Calculated properties

Compound & Symmetry & Case & measured & Method & Remark & Result \\
\hline
Ba3Cr2O8 & C2 & neutral O vacancy defect, site 4c at 0.17 0.45 0.01, O-rich & - & r²SCAN+U & - & ΔEf 4.03 eV \\
V2IBr3 & C2/m & - & - & r²SCAN+U+rVV10 & - & ionisation energy of the monolayer 5.86 eV; depth of the monolayer conduction band minimum below the vacuum level 2.92 eV; out-of-plane distance between a layer's outermost nuclei 3.71 Å; monolayer strain on release from the crystal 0.0 %; d_interlayer (bulk) 6.53 Å; min. interlayer contact length 3.93 Å \\
Hf7ZrO16 & P-1 & interstitial H & - & DD-RSH-CAM & - & (+/-) CTL above the VBM 4.74 eV; (+/-) CTL below the CBM 1.96 eV \\
ferroelectric orthorhombic HfO2 & - & Si atom occupying a Hf lattice site next to a Zr atom occupying a Hf lattice site & - & HSE & - & binding energy (Fermi level at the host's own trapped hole's level, energy released on pairing) 0.02 eV; binding energy (Fermi energy at mid-gap, energy released on pairing) 0.02 eV; binding energy (Fermi energy at the conduction band edge, energy released on pairing) -0.37 eV; binding energy (neutral defects, energy released on pairing) 0.02 eV \\
SrCuScTe2S (011) & Cmcm & terminated by Cu over Te & - & r²SCAN & - & surface energy per unit area 0.34 J m-2 \\
Sn2S3 (001) & P21/m & terminated by S over Sn, from the bulk band edges & Sn2S3 (Pnma): ionisation energy 4.66 eV (single crystal, XPS valence band edge and secondary electron cutoff) & r²SCAN+rVV10 & - & ionization energy 5.63 eV \\
BaIrO5 & P-1 & - & - & r²SCAN & - & energy above the convex hull 127 meV atom⁻¹; cohesive energy of the solid 4.63 eV/atom; D_calc 7.02 g/cc; SOC-corrected formation energy -1.306 eV/atom \\
Ba2EuTaO6 & R-3 & (11-20) surface, ending in half a plane of O over O, from the bulk band edges & - & HSE & - & electron affinity (EA) 3.20 eV \\
CaGa2As2 (01-12) & R-3m & terminated by a half layer of Ca over Ga & - & r²SCAN & - & average surface stress (fxx + fyy)/2 (positive in tension) 1.1 N/m \\
TaW2Mo (101) & Immm & terminated by a half layer of Mo over W & - & r²SCAN & - & E_vac − EF 3.87 eV \\
LaCuMnSe3 (101) & P21/m & terminated by Se over Mn & - & r²SCAN & - & surface energy per unit area 0.63 J m-2 \\
Mn3SiO4F2 (100) & Pnma & terminated by 2 F over MnO, from the bulk band edges & - & r²SCAN+U & - & ionization energy 5.97 eV \\
NdPS & Pnma & interstitial H & - & DD-RSH-CAM & 4f levels left out & (+/0) CTL above the VBM 0.76 eV; (+/0) CTL below the CBM 0.02 eV \\
BaZn5 (110) & Cmcm & terminated by Zn over Zn and, on the other side, terminated by Ba over 2 Zn & - & r²SCAN & - & mean E_surf 0.76 J m-2; mean direction-averaged surface stress (tensile positive) 0.9 N/m \\
LiAuF4 & C2/c & O atom occupying a F lattice site, site 8f at 0.11 0.1 0.68, in the growth that favours it most & - & r²SCAN with HSE06 band edges & - & defect formation energy at mid-gap 2.12 eV \\
LiNb6Cl19 & Pmma & Nb vacancy defect, site 4j at 0.19 0.5 0.28 & - & r²SCAN+rVV10 with HSE06 band edges & further charges may be stable & ZPL energy for hole capture by the -1 charge state 1.09 eV; Franck–Condon shift for hole capture at charge -1 0.13 eV; avg. phonon energy (h⁺ capture at q = -1) 33 meV; lower bound on the electron–phonon coupling strength (Huang–Rhys S) for hole capture at defect charge -1 4.1; classical barrier height Eb for nonradiative h⁺ capture at q = -1 1.70 eV; emission maximum assuming radiative hole capture by a center of charge -1 0.96 eV \\
Sr6Nb7O21 (21-31) & R-3 & terminated by Sr6O7 over Nb7O14 and, on the other side, terminated by Nb7O14 over Sr6O7 & - & r²SCAN & - & mean E_surf 1.20 J m-2; mean direction-averaged surface stress (tensile positive) 1.3 N/m \\
ScInTe3 & Cmc21 & Sn atom occupying an In lattice site, in the growth that favours it most & - & r²SCAN+rVV10 with HSE06 band edges & - & E_form at the VBM (q = +1) -0.10 eV \\
K3SbSe3 (100) & P213 & terminated by Se over 2 K, from the bulk band edges & - & r²SCAN+rVV10 & - & electron affinity (EA) 1.76 eV \\
ZnAlSbTe & R3m & - & - & r²SCAN+rVV10 & - & energy above the convex hull 9 meV atom⁻¹; cohesive energy of the solid 3.06 eV/atom; D_calc 4.95 g/cc; SOC-corrected formation energy -0.371 eV/atom \\
ScAuAl4Ge2 (0001) & R-3m & terminated by Al over Au and, on the other side, terminated by Al over Ge & - & r²SCAN & - & mean E_surf 1.05 J m-2; mean direction-averaged surface stress (tensile positive) 0.8 N/m \\
Ba3CrS5 (10-10) & P63/mcm & terminated by Ba over S & - & r²SCAN & - & shift of the outer Ba atoms toward the vacuum, relative to the slab midplane -0.12 Å \\
FeAl3 (101) & P42/mnm & terminated by a half layer of Al over Fe, from the bulk band edges & - & HSE & - & electron affinity (EA) 4.09 eV \\
LaBiCu2O2Se2 & P4mm & self-localized hole & - & r²SCAN & no self-trapped carrier was found & EST 0.00 eV \\
CuAuF5 & P-1 & (010) surface, ending in half a plane of Au over F, from the bulk band edges & - & HSE & - & electron affinity (EA) 6.05 eV \\
CaV2O4 (130) & C2221 & terminated by CaO over 2 O, from the bulk band edges & - & HSE & - & electron affinity (EA) 1.19 eV \\
cation-ordered rock-salt Li3NbO4 & - & H interstitial & - & HSE & further charges may be stable & (+/-) CTL above the VBM 4.70 eV; (+/-) CTL below the CBM 0.95 eV \\
BaCuS3 (010) & P21 & terminated by S over S and BaCuS & - & r²SCAN+rVV10 & - & E_vac − EF 5.51 eV \\
ordered CuIn0.5Al0.5Te2 & I-4 & Cu-on-In antisite defect & - & r²SCAN+rVV10 with HSE06 band edges & - & (0/-) CTL above the VBM 0.15 eV; (0/-) CTL below the CBM 1.40 eV; (-/2-) CTL above the VBM 0.50 eV; (-/2-) CTL below the CBM 1.05 eV \\
Y4C2Te & R-3m & - & - & r²SCAN+rVV10 & - & net magnetic moment of the monolayer 1.88 μB per formula unit; out-of-plane distance between a layer's outermost nuclei 9.58 Å; monolayer strain on release from the crystal 0.2 %; d_interlayer (bulk) 13.22 Å; min. interlayer contact length 4.18 Å \\
Fe9Co7 (100) & Pm-3m & terminated by 4 Co over 4 Fe & - & r²SCAN & - & E_vac − EF 4.02 eV \\
BaVO2(AsO4) & P21/c & (011) surface, ending in O over O and BaAs, from the bulk band edges & - & r²SCAN & - & electron affinity (EA) 4.42 eV \\